First-principles data

LaNbO4 (I41/a) / HSE06 / average volume per atom 14 Å^3/atom; vs measured: LaNbO4 (C2/c): volume 13.95 Å³/atom (diffraction)
Mg2Si2AsP3 (C2) / r2SCAN / average volume per atom 21 Å^3/atom
hexagonal BaMo6Te3S3 (P-6) / r2SCAN+rVV10 / average volume per atom 24 Å^3/atom
orthorhombic Sc12Co5In (Immm) / r2SCAN / average volume per atom 20 Å^3/atom
Li2HfMoO6 (R3) / r2SCAN / average volume per atom 11 Å^3/atom
CaW31 (Fm-3m), no spin / r2SCAN / average volume per atom 16 Å^3/atom
La3ZnN (Pm-3m) / r2SCAN / average volume per atom 26 Å^3/atom
Co3Pt (Pm-3m) / r2SCAN / average volume per atom 12 Å^3/atom